Calculated properties

DFT (r2SCAN) gives perovskite praseodymium scandium oxide (geometry: r2SCAN-rVV10) a high-frequency dielectric constant ε_∞ of 4.57.
vdW-DF-cx predicts that YAl2 (Fd-3m) has a cell volume per atom of 20 Å3/atom.
optB88-vdW predicts that Sm2Mn3Sb4S12 (#12) (remark: 4f moments left out) has a site-resolved spin magnetic moment of Mn of 4.06 μ_B.
rev-vdW-DF2 predicts that nickel(II) niobate (NiNb2O6) (#60) (remark: in its own antiferromagnetic order) has a magnetization M of 0.0 μB/atom.
BLYP predicts that C15 NbCo2 (#227) has a magnetization M of 0.1 μB/atom.
PBE0 gives Ruddlesden-Popper Ba3Zr2S7 (#136) an a-axis lattice constant of 7.113 Å and a lattice parameter c of 25.333 Å. Experimentally, it has a = 7.056, c = 25.371 Å (153 K, diffraction).
optB86b-vdW predicts that Ba2In2Se5 (Pbca) has an a-axis lattice constant of 12.272 Å, a lattice parameter b of 13.653 Å and a lattice parameter c of 13.165 Å. Experiment gives it a = 12.225, b = 13.657, c = 13.182 Å (diffraction, on the paper's own axes).
r2SCAN+rVV10 gives rock-salt hafnium(III) nitride (#225) a longitudinal elastic wave velocity of 6.08 km/s, a transverse sound velocity v_t of 3.48 km/s and a Debye temperature of 503 K. In experiments on HfN (Fm-3m), the Debye temperature is 291 K (NaCl type, 298 K, diffraction, X-ray Debye-Waller factors).
G0W0 and the Bethe-Salpeter equation, for the lowest exciton, which may be dark or indirect gives RbY(TeO3)2 (#62) (r2SCAN-optimized structure) a theoretical E_g (optical) of 4.51 eV.
DFT (r2SCAN) gives fluorite TbO2 (Fm-3m) (4f electrons in the valence) a formation energy per atom of -3.4 eV per atom. In the lab, it shows a formation enthalpy of -971.52 kJ/mol (fluorite, 298.15 K).
HSEsol gives gold monoselenide (AuSe) (#12) a formation energy per atom of -0.1 eV per atom. When AuSe (C2/m) is measured, the formation enthalpy is -8.36 kJ/mol (with 3–5% of the gold replaced by silver, at 298 K, by solid-state galvanic cells).
DFT (r2SCAN) gives scheelite-type lithium gadolinium tetrafluoride a shear modulus (isotropic average) of 31.7 GPa, an aggregate Young's modulus of 84.9 GPa, an aggregate Poisson's ratio of 0.338, a c11 of 121 GPa, a c12 of 60.5 GPa and a c13 of 66.9 GPa.
HSE06+D3 predicts that zinc-blende boron monophosphide has an a-axis lattice constant of 4.485 Å. When it is measured, a = 4.538 Å.
PBE+D3 predicts that rock-salt terbium(III) nitride has a c33 of 354 GPa, a c44 of 119 GPa and a c66 of 119 GPa.
LC-ωPBE gives platinum(IV) selenide (PtSe2) (#164) (r2SCAN-optimized structure) a theoretical band-gap energy of 4.8 eV. As measured, PtSe2 (1T, P-3m1) has a band gap of 0.62 eV (film, bilayer, scanning tunneling spectroscopy).
HSEsol gives copper(I) tetrathiophosphate (Cu3PS4) (#31) a theoretical minimum direct band gap of 2.53 eV.
optB86b-vdW gives dipotassium chromate (K2CrO4) (#62) (remark: without LO-TO splitting) a top zone-centre optical mode of 951 1/cm.
BLYP predicts that boron subphosphide (B6P) (#166) has a longitudinal elastic wave velocity of 13.2 km/s, a transverse sound velocity v_t of 8.68 km/s and a Debye temperature of 1364 K. As measured, it has a Debye temperature of 1160 K (boron carbide type, from elastic constants, sound velocities).
BLYP gives B33 HfPt (Cmcm) an a-axis lattice constant of 3.507 Å, a lattice parameter b of 10.503 Å and a lattice parameter c of 4.310 Å.
B3LYP predicts that TaMn2 (#194) has a cell volume per atom of 16 Å3/atom. In the lab, it shows a volume of 13.26 Å³/atom (diffraction).
revPBE gives rock-salt ytterbium(II) telluride a shear modulus (isotropic average) of 25.1 GPa, an aggregate Young's modulus of 60.4 GPa, an aggregate Poisson's ratio of 0.201, a c11 of 86.5 GPa, a c12 of 7.3 GPa and a c13 of 7.3 GPa.
r2SCAN0 gives FePS3 (C2/m) an a-axis lattice constant of 5.968 Å, a lattice parameter b of 10.356 Å, a lattice parameter c of 7.021 Å and a β of 106.60 °. In the lab, it shows a = 5.95 Å (on the paper's own axes).
optB86b-vdW predicts that tin niobate (SnNb2O6) (#15) has a cell volume per atom of 13 Å3/atom. In the lab, it shows a volume of 12.87 Å³/atom (diffraction).
vdW-DF-cx predicts that MAX-phase V2GeC (remark: without LO-TO splitting) has a top zone-centre optical mode of 690 1/cm.